First-principles data

## Cl₄MnNa₂ [Pbam]
r2SCAN+U+rVV10 results
volume: 22.1 Å³/atom
lab value: volume 22.66 Å³/atom (diffraction)

## Cs₂Ni₃S₄ [Fddd]
r2SCAN+rVV10 results
volume: 23.6 Å³/atom

## CoFeNaO₃ [Cc]
r2SCAN results
volume: 12.7 Å³/atom

## cadmium sulphate [Cmcm]
r2SCAN results
volume: 12.2 Å³/atom
lab value: CdSO4 (Pmn21): volume 12.12 Å³/atom (diffraction)

## CaRh3B2 [P6/mmm]
PBE results
volume: 13.2 Å³/atom
lab value: volume 12.98 Å³/atom (diffraction)

## Ca₄LaSb₄ [P6₃22]
r2SCAN+rVV10 results
volume: 30.8 Å³/atom

## CoFe₃O₆ [Pc]
r2SCAN+U results
volume: 9.8 Å³/atom

## Fe₂O₅Pb₂ [I4̄m2]
r2SCAN+U results
volume: 16.7 Å³/atom

## CsBeF3 [Pnma]
PBE results
volume: 19.7 Å³/atom
lab value: volume 18.54 Å³/atom (diffraction)

## potassium hexafluoromanganate [P3̄m1]
r2SCAN results
volume: 13.9 Å³/atom

## Cl₂F₄IrK [C2/c]
r2SCAN results
volume: 19.4 Å³/atom

## B₆MgTa₂ [P6/mmm]
PBE results
volume: 9.2 Å³/atom

## RbYbI3 [Pnma]
PBE results
volume: 43.9 Å³/atom

## Bi₄Se₉Y₂ [P3̄m1]
r2SCAN+rVV10 results
volume: 28.9 Å³/atom

## LiZrNiAl [F-43m]
PBE results
volume: 14.6 Å³/atom

## Fe₄O₁₁Sr₄ [Cmmm]
r2SCAN results
volume: 11.9 Å³/atom
lab value: volume 12.17 Å³/atom (diffraction)